## NaTlHg2F6 in R3
r2SCAN+rVV10 results
mean atomic volume: 14 Å³ per atom

## PbPdO2 in Imma
HSE06 results
mean atomic volume: 15 Å³ per atom
measured: volume = 15.05 Å³/atom (diffraction)

## LuSeCl in Pmmn
r2SCAN+rVV10 results
mean atomic volume: 27 Å³ per atom

## Sc₆Fe₁₄Co₈Al in Fm-3m
r²SCAN results
mean atomic volume: 14 Å³ per atom

## CsRb₂Bi in P6₃mc
r2SCAN+rVV10 results
mean atomic volume: 52 Å³ per atom

## Ti₆CuZn₂ in I4/mmm
r²SCAN results
mean atomic volume: 16 Å³ per atom

## NaRh6SiP3 in P-6m2
r²SCAN results
mean atomic volume: 14 Å³ per atom

## LaSeBr in P21/c
r2SCAN+rVV10 results
mean atomic volume: 32 Å³ per atom

## Ba₃Ho₄O₉ in R32
HSE06 results
mean atomic volume: 17 Å³ per atom
measured: Ba3Ho4O9 (R3): volume = 16.86 Å³/atom (diffraction)

## Rb₂PdI₂Br₄ in I4/mmm
PBE results
mean atomic volume: 36 Å³ per atom
measured: volume = 35.45 Å³/atom (diffraction)

## Ni₈O₉ in P-31m
r2SCAN+U results
mean atomic volume: 9 Å³ per atom

## BaFeO₃ in C2/c
r2SCAN+U results
mean atomic volume: 14 Å³ per atom
measured: BaFeO3 (R3m): volume = 13.08 Å³/atom (293 K, diffraction)

## Na₄Ag₃Cl₇ in I4/mmm
r2SCAN+rVV10 results
mean atomic volume: 21 Å³ per atom

## CsCl-type PdZn, nonmagnetic calculation
r²SCAN results
mean atomic volume: 14 Å³ per atom
measured: PdZn (P4/mmm): volume = 14.06 Å³/atom (diffraction)

## Cu₃(PO₄)₂ in P-1
r²SCAN results
mean atomic volume: 11 Å³ per atom
measured: volume = 10.82 Å³/atom (diffraction)

## perovskite-type CdGeO₃
r²SCAN results
mean atomic volume: 10 Å³ per atom
measured: CdGeO3 (C2/c): volume = 12.98 Å³/atom (diffraction)

## LiCo₂AsP in P4/mmm
r²SCAN results
mean atomic volume: 13 Å³ per atom

## HgRu2O6 in P-31m
r²SCAN results
mean atomic volume: 12 Å³ per atom

## Ti2In3 in P4/m
r²SCAN results
mean atomic volume: 20 Å³ per atom

## BaZn₂Sb₂ in Pnma
r²SCAN results
mean atomic volume: 28 Å³ per atom

## Nb₃C₁₄Te₆ in P3
r2SCAN+rVV10 results
mean atomic volume: 17 Å³ per atom

## C₄₂Bi₂O₃ in P3
r2SCAN+rVV10 results
mean atomic volume: 11 Å³ per atom

## WC in Pm-3m
r²SCAN results
mean atomic volume: 12 Å³ per atom
measured: WC (P-6m2): volume = 10.38 Å³/atom (300 K, diffraction)

## KBaW₂O₆ in P4/mmm
r²SCAN results
mean atomic volume: 13 Å³ per atom